Within PBE+D3, VMgO$_{2}$ (#12) is found to have a largest local moment of 1.84 Bohr magnetons, a μ_0M_s of 0.00 T and an energy gain of the FM state over the most stable alternative spin configuration of -257 meV per magnetic atom. Within r2SCAN meta-GGA, NiMn$_{2}$Ca$_{2}$Si$_{3}$ (#129) is found to have a largest local moment of 3.55 Bohr magnetons, a μ_0M_s of 0.00 T, a spin polarization ratio at the Fermi energy (absolute value) of 0.0 % and an energy gain of the FM state over the most stable alternative spin configuration of -220 meV per magnetic atom. Within HSE06 hybrid DFT, double perovskite WMnCa$_{2}$O$_{6}$ is found to have a largest local moment of 4.21 Bohr magnetons and a μ_0M_s of 0.00 T. Experiment gives WMnCa2O6 (P21/c) an ordered moment of 4.91 μB (for Mn, 1.9 K, neutron powder diffraction). Within r2SCAN meta-GGA, ZnLi$_{2}$N$_{2}$ (#137) is found to have a largest local moment of 0.75 Bohr magnetons, a μ_0M_s of 0.45 T, a spin polarization ratio at the Fermi energy (absolute value) of 100 % and an energy gain of the FM state over the most stable alternative spin configuration of 51 meV per magnetic atom. V$_{6}$Li$_{3}$O$_{13}$ (#8) was studied in r2SCAN+U (remark: the magnetic order is undecided), where its largest local moment equals 1.21 Bohr magnetons, its μ_0M_s equals 0.35 T and its energy gain of the FM state over the most stable alternative spin configuration equals 1 meV per magnetic atom. CrPdO$_{4}$ (#63) was studied in r2SCAN meta-GGA, where its largest local moment equals 1.05 Bohr magnetons, its μ_0M_s equals 0.00 T and its energy gain of the FM state over the most stable alternative spin configuration equals -72 meV per magnetic atom. Ni$_{7}$O$_{8}$ (#65) was studied in r2SCAN+U, where its largest local moment equals 1.67 Bohr magnetons, its μ_0M_s equals 0.00 T and its energy gain of the FM state over the most stable alternative spin configuration equals -80 meV per magnetic atom. Within r2SCAN+rVV10, CrSCl (P-3) (remark: the magnetic order is undecided) is found to have a largest local moment of 2.75 Bohr magnetons, a μ_0M_s of 0.61 T and an energy gain of the FM state over the most stable alternative spin configuration of 0.0 meV per magnetic atom.